[GW (G0W0 from HSE06)] orthorhombic Sb2Se3 [Pnma], -3% biaxial strain in the (010) plane, other dimensions held: theoretical smallest direct gap = 1.383 eV; vs experiment: unstrained Sb2Se3 (Pnma): smallest direct gap 1.22 eV
[r²SCAN] PbThLi₂Se₄ [P2/m]: theoretical smallest direct gap = 1.885 eV
[HSE] HfMg₂O₄ [Fd3̄m], external pressure of 12 GPa: theoretical smallest direct gap = 6.712 eV
[r²SCAN] ZnGeO₃ (zinc metagermanate) [Amm2]: theoretical smallest direct gap = 1.943 eV
[HSE12s] ordered Cs₀.₅Rb₀.₅VN₂ [F4̄3m]: theoretical smallest direct gap = 1.461 eV
[HSE] GaY₅N₆ [P2/m]: theoretical smallest direct gap = 1.438 eV, hole mass (harmonic mean over directions) = 0.421 m_e
[TPSSh] Cd₃BeSe₂Te₂ [Cmm2]: theoretical smallest direct gap = 1.662 eV
[HISS] ordered BeCdS₀.₅Te₁.₅ [Pmm2]: theoretical smallest direct gap = 2.273 eV, hole mass (harmonic mean over directions) = 0.335 m_e, shear modulus (Hill average) = 25.23 GPa, Young's modulus (Hill average) = 65.96 GPa, Poisson's ratio (Hill average) = 0.307, longitudinal speed of sound in a polycrystal = 4.131 km/s
[DSH] Lu2CrO6 [I-42m]: theoretical smallest direct gap = 5.111 eV
[HSE] Lu2C3N6 [R32], +0.75% biaxial strain in the (10-10) plane: theoretical smallest direct gap = 4.990 eV
[MS0] Ca₄KSb₃ [P4/mmm]: theoretical smallest direct gap = 0.648 eV
[HISS+SOC] ZnGa₂Te₄ (zinc gallium telluride) [R3̄m]: theoretical smallest direct gap = 0.885 eV; vs experiment: ZnGa2Te4 (defect chalcopyrite, I-4): band gap 1.35 eV (298 K, structure uncertain)
[HSE] Ga₆InAs₇ [R3m], with the lattice vectors of InGa₆P₇: theoretical smallest direct gap = 1.566 eV
[r2SCANh] CaGe₃S₄ [Pm]: theoretical smallest direct gap = 1.115 eV
[r²SCAN] Hg₂Zn₃CdS₅Se [Cm], +3.6% (001) biaxial strain, out-of-plane dimension fixed: theoretical smallest direct gap = 0.720 eV
[r²SCAN] BaZrO₃ (barium zirconium oxide) [I4/mcm], [110]–[001] shear strain: +3%: theoretical smallest direct gap = 3.644 eV; vs experiment: unstrained BaZrO3 (cubic perovskite, Pm-3m): smallest direct gap 4.86 eV (UV-visible transmittance)
[LDA] ordered BaTe₀.₆S₀.₂Se₀.₂ [Cm]: theoretical smallest direct gap = 1.807 eV
[DD-RSH-CAM] AgAlS₂ (silver thioaluminate) [Pna2₁], external pressure of 2 GPa: theoretical smallest direct gap = 4.100 eV; vs experiment: AgAlS2 (I-42d): band gap 3.19 eV (the energy of the direct band-edge exciton, at 300 K, by thermoreflectance spectroscopy, on a single crystal)
[GGA-PBEsol] TaLuN₂O [Pmc2₁]: theoretical smallest direct gap = 1.904 eV
[HSE] AlBN₂ [P3m1]: theoretical smallest direct gap = 6.578 eV
[RS-DDH+SOC] LuTaO₄ (lutetium orthotantalate) [I4₁/a]: theoretical smallest direct gap = 6.736 eV
[TASK] ZnSe [P3m1]: theoretical smallest direct gap = 2.889 eV; vs experiment: ZnSe (F-43m): band gap 2.8 eV (0 K)
[DD-r2SCANH] SnZnSc₂O₆ [R3], uniaxially strained by +2% along [0001]: theoretical smallest direct gap = 5.805 eV
[PBE0] Ga4BAs5 [R3m], +0.5% uniaxial strain along [11-20]: theoretical smallest direct gap = 1.266 eV, energy relative to the unstrained cell = 0.217 meV/atom, uniaxial stress, positive in tension = 0.662 GPa